Calculated properties

BeSiCO in Amm2, orthorhombic by PBEsol -> mass density 2.952 g/cm3, average nearest-neighbor distance ⟨dNN⟩ 1.744 angstrom, a 6.100 angstrom, unit cell dimension b 6.025 angstrom, c-axis length 7.972 angstrom
hcp Nb by PBE -> mass density 8.297 g/cm3, average nearest-neighbor distance ⟨dNN⟩ 2.866 angstrom, a 2.866 angstrom, c-axis length 5.227 angstrom, average Nb-site bond length (12 nearest neighbors) 2.980 angstrom; vs lab value: Nb (Im-3m): density 8.6 g/cm³ (wire)
HfWTi2O8 in Cm, +4.5% uniaxial strain along [010] by PBEsol -> mean density of states in a window of roughly ±0.4 eV centred on EF 0.311 states/eV per atom, E_strained − E_unstrained 22.73 meV atom⁻¹, tension-positive uniaxial stress 12.86 GPa
ordered In0.5Ga0.25Al0.25P in Cm, monoclinic by PBEsol -> lowest optical-branch frequency at the BZ center (negative for an imaginary mode) 56.07 cm^-1
ordered Mg0.5Zn0.5O in P3m1, trigonal by PBE -> mass density 4.122 g/cm3, average nearest-neighbor distance ⟨dNN⟩ 1.995 angstrom, a 3.298 angstrom, c-axis length 5.203 angstrom, average Mg-site bond length (4 nearest neighbors) 1.990 angstrom
TaNbN2 in P-6m2 by PET-OMat-S (machine-learned potential) -> lowest optical-branch frequency at the BZ center (negative for an imaginary mode) 86.87 cm^-1
Rb3Cl2Br in P-3m1 by PET-OMat-S (machine-learned potential) (remark: without LO-TO splitting) -> top zone-centre optical mode 106 cm^-1
Na2Si2O5 in Ccc2, orthorhombic, -0.5% (001) biaxial strain by PBE -> calculated Eg 4.38 eV
ordered GaTe0.375Se0.375S0.25 in P3m1, trigonal by HSE06@PBE -> calculated Eg 0.71 eV
In3PAsSb in Imm2, orthorhombic by r2SCAN -> calculated Eg 0.00 eV
Al2TaSbO8 in P2 by PBE -> enthalpy of formation -2.39 eV per atom
ordered GeS0.2Se0.2Te0.6 in Cm, monoclinic, uniaxial strain ∥ [010]: +3% by LDA -> electron effective mass m* 0.18 m_0
TlGaPAs in R3m, rhombohedral, constrained to the InGaPAs lattice by PBE -> average nearest-neighbor distance ⟨dNN⟩ 2.491 angstrom, average Tl-site bond length (4 nearest neighbors) 2.618 angstrom
bcc Fe in Im-3m, cubic by r2SCAN -> volume 11.7 Å³ per atom; vs lab value: volume 11.70 Å³/atom (8 K, diffraction)
TiCo2Al in P4/mmm by r2SCAN -> mean density of states in a window of roughly ±0.2 eV centred on EF 0.337 states/eV per atom, average vF 4.824 10⁵ m/s, spin polarisation near the Fermi level 75.53 %, largest atomic spin magnetic moment 0.936 μ_B; vs lab value: TiCo2Al (Fm-3m): ordered moment 0.35 μB (for Co)
AlSb (aluminum antimonide) in I-4m2, tetragonal by PBEsol -> enthalpy of formation 0.05 eV per atom; vs lab value: AlSb (F-43m): formation enthalpy -50.2 kJ/mol